DFT results

## HfRh3 [Pm-3m]
r²SCAN+D4 results
formation energy per atom: -0.76 eV per atom

## thorium oxyselenide [#129]
DFT-r2SCAN results
formation energy per atom: -3.23 eV per atom

## Ba2ZnWO6 [Fm-3m]
DFT (LDA) results
formation energy per atom: -2.81 eV per atom

## nichromite (nickel chromite)
vdW-DF2 results
formation energy per atom: -1.94 eV per atom
experimental value: formation enthalpy -1375.7 kJ/mol (cubic, 298 K)

## SrIn$_{2}$As$_{2}$ [#194]
DFT-r2SCAN results
formation energy per atom: -0.81 eV per atom

## gamma-lithium aluminum oxide
BEEF-vdW results
formation energy per atom: -2.79 eV per atom
experimental value: formation enthalpy -1188 kJ/mol (298.15 K, isoperibol solution calorimetry)

## C15 CaAl$_{2}$ [#227]
revPBE results
formation energy per atom: -0.31 eV per atom
experimental value: formation enthalpy -100 kJ/mol

## cotunnite-type calcium hydride [#62]
DFT-HSE06 results
formation energy per atom: -0.61 eV per atom
experimental value: formation enthalpy -186.2 kJ/mol (298 K)

## thorium oxysulfide [#129]
PBE0 results
formation energy per atom: -3.28 eV per atom

## LaNi [Cmcm]
revTPSS results
formation energy per atom: -0.21 eV per atom
experimental value: formation enthalpy -49.6 kJ/mol (CrB type)

## cesium germanium triiodide [#160]
B3LYP results
remark: it relaxed far from the starting structure
formation energy per atom: -0.95 eV per atom

## PbFeO(BO$_{3}$) [#62]
DFT-PBE results
formation energy per atom: -1.64 eV per atom

## Co$_{3}$Al$_{2}$Si$_{3}$O$_{12}$ garnet
optB86b-vdW results
formation energy per atom: -2.30 eV per atom

## WAl$_{4}$ [#8]
rev-vdW-DF2 results
formation energy per atom: -0.15 eV per atom

## AlB2-type chromium diboride [#191]
r²SCAN+D3 results
formation energy per atom: -0.37 eV per atom
experimental value: formation enthalpy -31 kcal/mol (C32, hexagonal)

## Ba$_{2}$InSbSe$_{5}$ [#36]
revPBE+D3 results
formation energy per atom: -1.22 eV per atom

## O'3-sodium nickelate [#12]
revPBE results
formation energy per atom: -0.99 eV per atom

## CaC2-type LuC2 [I4/mmm]
HSE06+D3 results
formation energy per atom: -0.22 eV per atom
experimental value: formation enthalpy -117 kJ/mol (298 K)

## Ba2Cu3O4Cl2 [I4/mmm]
HSEsol results
formation energy per atom: -1.72 eV per atom

## rhombohedral B4C [R-3m]
PBE+D3 results
formation energy per atom: -0.03 eV per atom
experimental value: formation enthalpy -71.1 kJ/mol (298.15 K)

## θ-Fe$_{4}$Al$_{13}$
r²SCANh results
formation energy per atom: -0.14 eV per atom

## zirconium triselenide [#11]
DFT (LDA) results
formation energy per atom: -1.10 eV per atom

## Ni$_{2}$Mo$_{3}$O$_{8}$ [#186]
BLYP results
formation energy per atom: -1.66 eV per atom

## Er$_{2}$CdS$_{4}$ [#227]
optB86b-vdW results
formation energy per atom: -1.75 eV per atom